Calculated properties

Q: What does r²SCAN give for Hf4C2SiSn (space group P-6m2)?
A: The V/N is 16 Å3/atom.

Q: What does HSE give for AlLuMgY (space group F-43m, cubic)?
A: The V/N is 24 Å3/atom.

Q: What does r2SCAN+D3(BJ)-ATM give for AuCu2La3 (space group P4/mmm, tetragonal)?
A: The V/N is 25 Å3/atom.

Q: What does LDA give for KCdSbCl6 (space group P312)?
A: The V/N is 28 Å3/atom.

Q: What does r²SCAN give for AsIn4NPSb (space group Cm, monoclinic) (-0.75% axial strain in the [010] direction)?
A: The V/N is 25 Å3/atom.

Q: What does PBEsol+D3(BJ)-ATM give for AgCsMgTe2 (space group I-4m2, tetragonal) (+3% axial strain in the [100] direction)?
A: The V/N is 31 Å3/atom.

Measurements on LaO4V (P21/c) find a volume of 13.91 Å³/atom (diffraction).
Q: What does PET-MAD-S 1.6+D3(BJ) (machine-learned potential) give for tetragonal LaO4V?
A: The V/N is 15 Å3/atom.

Task: estimate the r²SCAN result for ScTiAu4Al2 (space group P4/mmm).
Answer: V/N 17 Å3/atom